Calculated properties

SrBa<sub>2</sub>F<sub>6</sub> (P-3m1); DFT (r2SCAN); bulk modulus B<sub>0</sub> 64 GPa
Sr<sub>2</sub>CoVO<sub>6</sub> (P4/mmm); PET-OMat-S (machine-learned potential); V/N 11.8 Å3/atom
Rb2MoCl6 (Fm-3m); hybrid DFT (HSE06); maximum atom-resolved spin moment 1.460 μB
CoPtPdAg (Pmmm); EAM (force field); V/N 14.2 Å3/atom
β-InSe (P6<sub>3</sub>/mmc); hybrid DFT (HSE06); theoretical minimum direct band gap 1.213 eV; vs measured: band gap = 1.27 eV (300 K, optical absorption)
SnWSe<sub>4</sub> (P2/m); rev-vdW-DF2; V/N 24.0 Å3/atom
VSbO<sub>5</sub> (Amm2), [001], [010] shear strain component = +6.75%; MACE-MPA-0 (machine-learned potential); strain energy 1.854 meV/atom; shearing stress (τ) 0.795 GPa
PdNi<sub>3</sub>Ge<sub>4</sub> (Pm), [100] axis strained uniaxially by -1.6%; PET-OMat-S (machine-learned potential); V/N 14.4 Å3/atom
KTa3O8 (Pmmn); PW91; theoretical bandgap energy 3.20 eV
orthorhombic BiIr2NbS8 (Pmn2_1, no. 31), +2% biaxial strain in the (001) plane, other dimensions held; r2SCAN+D3(BJ); avg. NN distance r<sub>NN</sub> 2.425 Å; distance from sulfur to the closest atom in its first coordination shell 2.311 Å; maximum first-shell S–neighbour separation r<sub>max</sub> 2.678 Å
CsBa2AsCl2 (P-6m2), +2.25% uniaxial strain along [11-20], other dimensions held; GW (G₀W₀@PBE); theoretical minimum direct band gap 1.737 eV
In<sub>2</sub>AlGaO<sub>6</sub> (R3), under biaxial strain of -3% in the (0001) plane; DFT (PBE); CBM effective mass 0.24 m_0
LiOsO<sub>3</sub> (R-3c), under biaxial strain of +1.5% in the (0001) plane; DFT (r2SCAN); unit-cell parameter a 5.167 Å; c-axis length 12.84 Å; density ρ 8.230 g/cm³; avg. NN distance r<sub>NN</sub> 1.941 Å; distance from lithium to the closest atom in its first coordination shell 1.940 Å; maximum first-shell Li–neighbour separation r<sub>max</sub> 1.940 Å; vs measured: unstrained LiOsO3 (R-3c): a = 5.064, c = 13.211 Å (300 K, neutron powder diffraction)
layered Li2MnO3 (C2/m), +1.5% uniaxial strain along [100]; MACE-MPA-0 (machine-learned potential) (remark: not the ground state); strain energy 1.411 meV/atom; axial stress under uniaxial loading (tensile positive) 3.432 GPa
Mg6MnO8 (Fm-3m); DFT (PBEsol) (remark: doubtful: it includes the strain energy of another functional's geometry); formation energy -2.64 eV per atom
CaZnF<sub>2</sub>I<sub>2</sub> (R-3m); PET-OMat-S (machine-learned potential); V/N 35.1 Å3/atom